{"compound": "Na2LiFe3O6", "space_group": "C2/m", "method": "LAK", "largest spin moment on one atom [μB]": 4.147}
{"compound": "TiMoS3Te", "space_group": "P3m1", "method": "HISS", "largest spin moment on one atom [μB]": 0.025}
{"compound": "V3GaO8", "space_group": "Cm", "system": "-3.6% strain along the [010] axis, no transverse cell relaxation", "method": "PBEsol", "largest spin moment on one atom [μB]": 0.691, "energy relative to the unstrained cell [meV/atom]": 16.48, "uniaxial stress, positive in tension [GPa]": -13.62}
{"compound": "MnF3 (manganic fluoride)", "space_group": "Pm-3m", "experimental value": "MnF3 (monoclinic, C2/c): ordered moment 4 μB (for Mn, neutron diffraction)", "method": "WC", "largest spin moment on one atom [μB]": 3.663}
{"compound": "Pd4CuIn", "space_group": "P3m1", "method": "PBEsol", "remark": "doubtful", "largest spin moment on one atom [μB]": 0.140}
{"compound": "MgVO3", "space_group": "Cmcm", "system": "under biaxial strain of -0.8% in the (100) plane", "method": "HISS", "largest spin moment on one atom [μB]": 0.779, "energy relative to the unstrained cell [meV/atom]": 1.648, "mean in-plane stress, positive in tension [GPa]": -2.434}
{"compound": "Ca2NiN2", "space_group": "I4/mmm", "method": "r2SCAN+rVV10", "largest spin moment on one atom [μB]": 1.121}
{"compound": "Li3GdAs2", "space_group": "P-3m1", "method": "PBEsol", "largest spin moment on one atom [μB]": 6.963}
{"compound": "V6WO12", "space_group": "R-3", "method": "PBEsol", "remark": "doubtful: two programs disagree under PBEsol", "largest spin moment on one atom [μB]": 1.524}
{"compound": "CuCrO2", "space_group": "Cmcm", "system": "at 3 GPa", "experimental value": "CuCrO2 (R-3m): ordered moment 2.8 μB (for Cr, give or take 0.2, the largest moment of an elliptical helix, at 5 K, by neutron diffraction, on a single crystal)", "method": "DD-r2SCANH", "largest spin moment on one atom [μB]": 2.537}
{"compound": "Pb2MnTeO6", "space_group": "Fm-3m", "system": "lattice parameters set to Ba2MnTeO6 values", "method": "PBEsol", "largest spin moment on one atom [μB]": 4.113}
{"compound": "pyrophanite (MnTiO3)", "space_group": "R-3", "experimental value": "ordered moment 4.6 μB (for Mn, neutron diffraction)", "method": "r2SCAN", "largest spin moment on one atom [μB]": 4.240}
{"compound": "VInSbF6", "space_group": "P3", "method": "PBEsol+SOC", "largest spin moment on one atom [μB]": 2.604, "largest orbital moment on one atom, in size [μB]": 0.054}
{"compound": "NiSiO3 (nickel metasilicate)", "space_group": "R-3", "system": "-2.25% strain along the [0001] axis, no transverse cell relaxation", "method": "PBEsol", "largest spin moment on one atom [μB]": 1.569, "energy relative to the unstrained cell [meV/atom]": 5.178, "uniaxial stress, positive in tension [GPa]": -8.622}
{"compound": "MgV2Cl6", "space_group": "C2/m", "method": "HISS", "remark": "not the ground state", "largest spin moment on one atom [μB]": 2.661}
{"compound": "Mg2MnHgTe4", "space_group": "P3m1", "system": "lattice parameters set to Mg2CdHgTe4 values", "method": "WC", "largest spin moment on one atom [μB]": 4.702}
{"compound": "Ba2OsBiO6", "space_group": "R-3", "system": "at 6 gigapascals", "method": "AM05", "remark": "not the ground state", "largest spin moment on one atom [μB]": 1.959}
{"compound": "MnZnSe2", "space_group": "P-4m2", "method": "rVV10", "largest spin moment on one atom [μB]": 3.956}
{"compound": "CrSiTe3", "space_group": "R-3", "experimental value": "ordered moment 2.8 μB (rhombohedral van der Waals layered, single crystal, for Cr, 2 K, isothermal magnetization)", "method": "rVV10", "largest spin moment on one atom [μB]": 3.117}
{"compound": "monoclinic wolframite-type cupric tungstate", "system": "under biaxial strain of +2% in the (010) plane", "experimental value": "unstrained CuWO4 (triclinic cuproscheelite, P-1): ordered moment 0.67 μB (for Cu)", "method": "PBEsol", "remark": "not the ground state", "largest spin moment on one atom [μB]": 0.607, "energy relative to the unstrained cell [meV/atom]": 4.277}
{"compound": "SnVGe2", "space_group": "Pmc21", "system": "lattice parameters set to SnSiGe2 values", "method": "PBEsol+SOC", "largest spin moment on one atom [μB]": 0.938, "largest orbital moment on one atom, in size [μB]": 0.033}
{"compound": "Ba2LaRuO6", "space_group": "R-3", "system": "-0.75% biaxial strain in the (0001) plane", "experimental value": "unstrained Ba2LaRuO6 (P-1): ordered moment 1.96 μB (powder, for Ru, neutron diffraction)", "method": "HISS", "remark": "not the ground state", "largest spin moment on one atom [μB]": 1.971, "energy relative to the unstrained cell [meV/atom]": 1.069, "mean in-plane stress, positive in tension [GPa]": -1.471}
{"compound": "Ag2FeSnS4", "space_group": "Fmm2", "method": "OFR2", "largest spin moment on one atom [μB]": 3.103}
{"compound": "Fe2P2O7 (iron(II) diphosphate)", "space_group": "C2/m", "method": "rMS-RPBEl", "largest spin moment on one atom [μB]": 3.676}
{"compound": "YMoO3", "space_group": "Pnma", "system": "+2.4% strain applied along the [001] axis", "method": "HSE06", "remark": "not the ground state", "largest spin moment on one atom [μB]": 1.941, "energy relative to the unstrained cell [meV/atom]": 3.618, "uniaxial stress, positive in tension [GPa]": 3.966}
{"compound": "cesium sodium iron chloride double perovskite", "system": "+1.5% shear, axes [001] and [110]", "experimental value": "unstrained Cs2NaFeCl6 (Fm-3m): ordered moment 3.4 μB (for Fe, 1.5 K, neutron powder diffraction)", "method": "PBEsol", "largest spin moment on one atom [μB]": 3.900, "energy relative to the unstrained cell [meV/atom]": 0.217, "shear stress [GPa]": 0.171}
{"compound": "BaCo2F6", "space_group": "P-31m", "method": "PBEsol+U", "largest spin moment on one atom [μB]": 2.773}
{"compound": "Gd6TeO12", "space_group": "R-3", "method": "HSE06", "largest spin moment on one atom [μB]": 6.917}
{"compound": "Cs2RuBr2Cl4", "space_group": "I4/mmm", "method": "r2SCAN", "largest spin moment on one atom [μB]": 1.435}
{"compound": "CrGaNbVO8", "space_group": "Cm", "method": "HLE17", "largest spin moment on one atom [μB]": 2.998}
{"compound": "ScVO2Cl2", "space_group": "Pmm2", "method": "r2SCAN+rVV10", "largest spin moment on one atom [μB]": 1.839}
{"compound": "hexagonal gadolinium(III) oxide", "space_group": "P-3m1", "system": "+3.38% shear, axes [1-100] and [0001]", "method": "r2SCAN", "largest spin moment on one atom [μB]": 6.906, "energy relative to the unstrained cell [meV/atom]": 4.104, "shear stress [GPa]": 2.747}